crystal, symmetry, system, expt., functional, remark, result
tetragonal VLi2Se2, P-4m2, shear strain of +6.75% between the [001] and [100] directions, -, HSE06, -, largest single-site spin moment (m_max) 2.605 μ_B
monoclinic SiGe3, C2/m, -, -, PET-OMat-S (machine-learned potential), -, ΔE_f 0.01 eV per atom
tetragonal NiCoSi4, P4/mmm, under uniaxial strain of +2% in the [001] direction, -, PBEsol, -, calculated band gap 0.00 eV
trigonal ReTaS2Te2, P3m1, "biaxial ε_∥ = -1.5%, (0001) plane", -, PBE, -, density of electronic states g(E) within roughly 0.2 eV on either side of the Fermi level 0.869 states/eV per atom
monoclinic MoW3S2Te6, Pm, -, -, LAK, doubtful: it includes the strain energy of another functional's geometry, ΔE_f -0.25 eV per atom
BN, Fm-3m, -, "BN (h-BN, P63/mmc): band gap 6.1 eV", MS2, -, calculated band gap 1.34 eV
orthorhombic Sn2SiGeO8, Pmmm, under uniaxial strain of -0.5% in the [100] direction, -, PBEsol, -, mean atomic volume 10.5 Å^3/atom
trigonal Ge4PbC3, P3m1, -, -, GFN1-xTB (tight binding), -, C33 251.7 GPa; C44 32.95 GPa
Ag4AsI, I4/mmm, on the lattice of Na4AsI, -, PBE, -, mean nearest-neighbour distance 3.176 Å; average nearest-neighbor distance at the 8-coordinate Ag site 3.314 Å
monoclinic Al2B3N3P2, Cm, under 20 GPa, -, LDA, doubtful, average electron effective mass 0.47 m_0
rhombohedral Pb2Cr3Mo3, R32, -, -, r2SCAN, doubtful, mean atomic volume 16.9 Å^3/atom
monoclinic Co2GeSi, P21, under uniaxial strain of -1% in the [010] direction, -, PBE, -, unit-cell parameter a 4.542 Å; lattice parameter b 4.485 Å; unit-cell edge length c 4.559 Å; theoretical density 7.817 g/cm^3; mean nearest-neighbour distance 2.335 Å; d_min(Si–first shell) 2.317 Å
trigonal GeSiN2, P3m1, -, -, PBE+D3(BJ), -, unit-cell parameter a 2.942 Å; unit-cell edge length c 7.037 Å; theoretical density 4.054 g/cm^3; mean nearest-neighbour distance 1.824 Å
geikielite (MgTiO3), R-3, at 5 GPa, "MgTiO3 (R-3) at ambient pressure: highest zone-centre phonon 714 cm⁻¹ (powder, 293 K, Raman spectroscopy)", PBEsol, without LO-TO splitting, maximum zone-center phonon frequency (no LO-TO splitting) 722 cm⁻¹
orthorhombic ZrHfSc4O10, Amm2, "biaxial ε_∥ = -1%, (001) plane", -, PBEsol, -, unit-cell parameter a 10.36 Å; lattice parameter b 3.881 Å; unit-cell edge length c 10.48 Å; theoretical density 4.804 g/cm^3; mean nearest-neighbour distance 2.031 Å; d_min(Sc–first shell) 2.014 Å
tetragonal TiPbCu2O4, I-4m2, -, -, PBE, doubtful, density of electronic states g(E) within roughly 0.2 eV on either side of the Fermi level 0.326 states/eV per atom
Pt2Si, P63/mmc, at 10 GPa, -, LDA+SOC, -, density of electronic states g(E) within roughly 0.2 eV on either side of the Fermi level 0.424 states/eV per atom
Ti2WMoC4, C2/m, -, -, r2SCAN, -, ΔE_f -0.57 eV per atom
monoclinic Ni7IrSi8, Cm, -, -, PW91, -, density of electronic states g(E) within roughly 0.4 eV on either side of the Fermi level 0.289 states/eV per atom
tetragonal CrO, P42/mmc, "biaxial ε_∥ = +1.6%, (001) plane", -, PBEsol, doubtful, hole conductivity effective mass (directional harmonic mean) 5.537 m_0
HfVN2F2, Pm, +2.25% shear strain between [100] and [010], -, PBEsol, -, density of electronic states g(E) within roughly 0.2 eV on either side of the Fermi level 0.407 states/eV per atom; DOS spin polarization near E_F 99.87 %; largest single-site spin moment (m_max) 0.762 μ_B; energy relative to the unstrained structure -0.900 meV per atom
trigonal LuYO3, P3m1, -, -, PBEsol, -, mean atomic volume 12.9 Å^3/atom
orthorhombic CsGeI2Br, Pmmm, "biaxial ε_∥ = +1%, (001) plane", -, PBEsol, doubtful, average electron effective mass 0.20 m_0
trigonal GaInN2, P3m1, under uniaxial strain of -1.5% in the [1-100] direction, "In0.5Ga0.5N (alloy, wurtzite, P63mc): band gap 1.75 eV (film, 295 K, optical absorption)", HSE06@PBE, -, calculated min. direct gap 1.113 eV
orthorhombic NbAlPb2O6, Pmm2, "biaxial ε_∥ = -1.5%, (001) plane", -, LDA, -, unit-cell parameter a 3.844 Å; lattice parameter b 7.622 Å; unit-cell edge length c 3.994 Å; theoretical density 8.945 g/cm^3; mean nearest-neighbour distance 2.009 Å; d_min(Al–first shell) 1.869 Å
SnSi4C5, R3m, -, -, PW91, doubtful: it includes the strain energy of another functional's geometry, ΔE_f 0.08 eV per atom
tetragonal Bi2AlTlHf, P-4m2, -, -, PBEsol, -, theoretical density 8.859 g/cm^3; mean nearest-neighbour distance 2.989 Å; unit-cell parameter a 4.151 Å; unit-cell edge length c 9.007 Å; average nearest-neighbor distance at the 4-coordinate Bi site 2.944 Å
rutile GeO2, -, under 9 GPa, -, rigid-ion Morse (force field), -, lowest zone-centre optic mode frequency (negative when imaginary) 227.8 cm⁻¹
trigonal HfS2, P-3m1, at the lattice parameters of HfSe2, -, HSE03, -, calculated min. direct gap 2.645 eV
cubic SnS2, Fd-3m, -, -, PBEsol, -, average electron effective mass 0.40 m_0
orthorhombic NiPdPtFe, Pmmm, "biaxial ε_∥ = -2.4%, (001) plane", -, EAM (force field), -, energy relative to the unstrained structure 8.816 meV per atom; average of the two in-plane principal stresses (tension taken as positive) -4.800 GPa
Ruddlesden-Popper TiSr2O4, I4/mmm, under uniaxial strain of -1% in the [100] direction, unstrained TiSr2O4 (I4/mmm): volume 13.58 Å³/atom (diffraction), LDA, -, mean atomic volume 12.9 Å^3/atom